First-principles data

B2 N1 P1 [R3m], +2% biaxial strain in the (0001) plane; HSE03; calculated minimum direct band gap 2.093 eV
HfZr3S8 [Pmmm]; GGA-PBEsol (remark: without LO-TO splitting); top zone-centre optical mode 337 cm⁻¹
BiGe2SbS5, sheet; HSEsol (remark: doubtful); E$_{vac}$ − E$_{CBM}$ 4.93 eV
Ge4SSe3 [Pm]; DFT-LDA (remark: doubtful); hole conductivity effective mass (directional harmonic mean) 0.354 m0
B20 nickel monosilicide [P2$_{1}$3]; GGA-PBEsol; density of states N(E) averaged over approximately E$_{F}$ ± 0.2 eV 0.332 states/eV per atom
AlGa3O6 [Cm]; GGA-PBEsol; θ$_{D}$ from elastic constants 584.6 K
O5 Sn1 W1 [Cc], -2% uniaxial strain along [010]; HSE06@PBE; calculated bandgap energy 3.43 eV
C2 Si1 W1 [P3m1]; PET-OMat-S (machine-learned potential); heat of formation 0.16 eV atom⁻¹
Mo2 S7 Se1 W2 [Pm], -0.8% biaxial strain in the (001) plane; r2SCAN+D3(BJ); hole conductivity effective mass (directional harmonic mean) 0.766 m0; total energy per atom referenced to zero strain 2.298 meV/atom; avg. in-plane stress (+ = tension) -2.400 GPa
C1 Si3 [P3m1], +1% uniaxial strain along [0001]; TPSS; mean atomic volume 14.7 A^3/atom
C3 N4 Zr7 [C2/m], -1.6% biaxial strain in the (001) plane; GGA-PBE; mean atomic volume 12.3 A^3/atom
P2O3 [P-3m1]; GGA-PBEsol (remark: doubtful); mean atomic volume 16.9 A^3/atom; vs observed: P2O3 (P21/m): volume 16.60 Å³/atom (diffraction)
Mo1 S1 Se3 Te2 W2, 2D sheet, -1.5% biaxial strain in its plane; GGA-PBE; total energy per atom referenced to zero strain 6.386 meV/atom; mean in-plane stress (σ$_{xx}$ + σ$_{yy}$)/2 (negative in compression) -2.075 N/m
RbBr (rubidium bromide) [P6$_{3}$/mmc]; MACE-MPA-0 (machine-learned potential); heat of formation -1.84 eV atom⁻¹; vs observed: RbBr (Fm-3m): formation enthalpy -394.59 kJ/mol (298 K)
Na2 Zn1 [I4/mcm]; MACE-MPA-0 (machine-learned potential) (remark: doubtful: it relaxed to a cell whose proportions differ from the given one's by over 8%); elastic tensor component C$_{44}$ 8.40 GPa
Mo3 N4 V1 [P$\bar{3}$m1], +1% biaxial strain in the (0001) plane; PET-OMat-S (machine-learned potential); total energy per atom referenced to zero strain 4.101 meV/atom; avg. in-plane stress (+ = tension) 6.597 GPa